Within LDA (VWN), Sc2Ge2Se2S3 [P3m1] (+1% biaxial strain in the (0001) plane) (remark: doubtful: it includes the strain energy of another functional's geometry) is found to have an energy relative to the unstrained structure of 12.18 meV/atom.

Within PBE0, ScGaO3 [R3c] is found to have a computed lowest direct bandgap of 6.034 eV.

NbMo3C2N2 [Pm, No. 6] (-2.4% biaxial strain in (010), no Poisson relaxation) was studied in optB88-vdW, where its N(E) within ~0.2 eV of E_F equals 0.269 states/eV per atom.

Pb3MgNb2O9 (lead magnesium niobate) [P-3m1, No. 164] was studied in r2SCAN, where its volume per atom equals 13.1 Å³/atom.

Within PBE, RbTlBi2O4 [C2, No. 5] (+2% strain applied along the [100] axis) is found to have a volume per atom of 23.6 Å³/atom.

Within PET-OMat-S (machine-learned potential), PbAs2O6 [P-31m] (remark: without LO-TO splitting) is found to have a highest Γ-point phonon frequency of 697 1/cm.

3C-SiC [F-43m] (+2% biaxial strain in the (111) plane, other dimensions held) was studied in GW (G0W0@LDA), where its computed lowest direct bandgap equals 5.479 eV. Measurements on unstrained SiC (3C, F-43m) find a smallest direct gap of 6.0 eV (298 K).

Within LDA (VWN), tau-AlMn [P4/mmm] is found to have a magnetic moment of 1.13 μ_B/atom.

KScHf2O6 [Pmm2] was studied in PBE (remark: doubtful: it includes the strain energy of another functional's geometry), where its formation energy per atom equals -3.17 eV atom⁻¹.

CuNiTe2 [R-3m, No. 166] was studied in PET-OMat-S (machine-learned potential), where its volume per atom equals 19.6 Å³/atom.

Si3C2Ge [Imm2] (-1% biaxial strain in the (001) plane) was studied in MS2, where its N(E) within ~0.2 eV of E_F equals 0.121 states/eV per atom.

SiGe [P3m1, No. 156] was studied in Tersoff (force field), where its lowest zone-centre optic mode frequency (negative when imaginary) equals 55.81 1/cm.

Within PBE, rutile (titanium dioxide) is found to have a D_calc of 4.145 g/cm3, a mean nearest-neighbour (NN) spacing of 1.959 angstrom, an a-axis lattice constant of 4.646 angstrom, a lattice parameter c of 2.965 angstrom and a ⟨d⟩ from the Ti site to its 6 NNs of 1.974 angstrom. As measured, it has a density of 4260 kg/m³ (rutile, 298 K) and a = 4.594, c = 2.959 Å (rutile).

GeHf3O8 [Immm, No. 71] was studied in r2SCAN+rVV10, where its electron effective mass m* equals 0.57 m₀.

Within r2SCAN+rVV10, CuBiAsCl [R3m, No. 160] is found to have a computed band-gap energy of 0.76 eV.

PdFePtNi9 [P4mm, No. 99] was studied in PBE, where its volume per atom equals 11.8 Å³/atom.